Simulation summary

crystal	symmetry	system	observed	theory	remark	result
1T-HfS2	P-3m1	-1.5% biaxial strain in the (0001) plane	-	MACE-MPA-0+D3(BJ) (machine-learned potential)	-	energy relative to the unstrained cell 5.730 meV/atom; mean in-plane stress, positive in tension -2.911 GPa
Cu3Au-type Ni3Pt	-	-	a = 3.646 Å (295 K)	PBEsol	-	density 13.20 g/cm³; mean distance to the nearest neighbour 2.546 Å; lattice constant a 3.601 Å; mean distance from the Pt site to its 12 nearest neighbours 2.546 Å
hexagonal TiGe	P6_3/mmc, #194	-	-	PW91	-	density of states within about 0.2 eV of the Fermi level 0.293 states/eV per atom; mean Fermi velocity 3.261 10⁵ m/s
rhombohedral Mg2SnGeO6	R3, #146	-	-	GW (G₀W₀@PBEsol)	-	theoretical smallest direct gap 4.992 eV
CdHgZn2Te4	I-4	-	-	Stillinger-Weber (force field)	-	shear modulus (Hill average) 18.59 GPa; Young's modulus (Hill average) 49.34 GPa; elastic constant C11 66.53 GPa; elastic constant C12 35.90 GPa; elastic constant C13 38.71 GPa; elastic constant C33 68.49 GPa
MnFeCoSn	F-43m	-	-	optB88-vdW	-	energy of formation 0.03 eV/atom
TiAl3N4	P-43m	at 4 GPa	-	LDA	-	volume 10.5 Å³/atom
Ba2CaMoO6	Fm-3m	-3% biaxial strain in the (001) plane	-	PBE	-	density 5.811 g/cm³; mean distance to the nearest neighbour 2.143 Å; shortest distance from Ba to its first shell of neighbours 2.906 Å; longest distance from Ba to its first shell of neighbours 2.977 Å; strain normal to the (001) plane 1.817 %
NaCl-type gallium phosphide	-	-	-	r2SCAN	doubtful: it includes the strain energy of another functional's geometry	energy relative to the Pa-3 structure 311.6 meV/atom
monoclinic In7GaNSb7	Cm, #8	-	-	PBEsol	-	mean distance from the N site to its 4 nearest neighbours 2.259 Å
rhombohedral PbSnS2	R-3m, #166	-	-	PBE	-	elastic constant C44 44.05 GPa; Poisson's ratio (Hill average) 0.255; longitudinal speed of sound in a polycrystal 3.890 km/s; transverse speed of sound in a polycrystal 2.231 km/s; elastic Debye temperature 248.9 K
tetragonal Al2Cu	I4/mmm, #139	under 12 GPa pressure	-	SevenNet-l3i5 (machine-learned potential)	doubtful: it relaxed to a cell whose proportions differ from the given one's by over 8%	lowest optical phonon at the zone centre (negative if imaginary) 194.3 cm⁻¹
trigonal GeSiO4	P321, #150	-0.8% isotropic strain within the (0001) plane	-	CHGNet 0.3.0 (machine-learned potential)	-	volume 16.8 Å³/atom
rhombohedral Li2NbSbO6	R3, #146	-	-	r2SCAN	doubtful: it includes the strain energy of another functional's geometry	energy of formation -2.24 eV/atom
trigonal NbMo3N4	P-3m1, #164	-	-	PET-OMAD-S (machine-learned potential)	-	energy of formation -0.76 eV/atom
rhombohedral LaBiAl2O6	R32, #155	-	-	PBEsol	without LO-TO splitting	top optical phonon 737 cm-1
tetragonal Eu2STe	P4/mmm, #123	+2% strain along the [001] axis, no transverse cell relaxation	-	MACE-MPA-0 (machine-learned potential)	-	energy relative to the unstrained cell 3.596 meV/atom; uniaxial stress, positive in tension 1.810 GPa
NbFeSb	F-43m	-	-	GW (G₀W₀@PBE)	-	theoretical smallest direct gap 0.800 eV
CaSbO3	Pm-3m	-	-	SevenNet-l3i5 (machine-learned potential)	-	energy of formation -1.81 eV/atom
rhombohedral CoTiAl2	R3m, #160	-	-	PET-OMat-S (machine-learned potential)	-	lowest optical phonon at the zone centre (negative if imaginary) 69.99 cm⁻¹
VReIr6	P-6m2	-	-	PET-OMat-S (machine-learned potential)	without LO-TO splitting	top optical phonon 241 cm-1
tetragonal NaScHf2O6	I-42m, #121	-	-	PW91	-	hole mass (harmonic mean over directions) 1.234 m_e
tetragonal KBiHf2O6	I-42m, #121	-	-	PBEsol	-	density 8.760 g/cm³; mean distance to the nearest neighbour 2.172 Å; lattice constant a 5.660 Å; lattice constant c 8.295 Å; mean distance from the K site to its 8 nearest neighbours 2.787 Å
rhombohedral PZT 60/40	R3m, #160	+1.2% isotropic strain within the (0001) plane	-	PBE	-	strain normal to the (0001) plane -0.769 %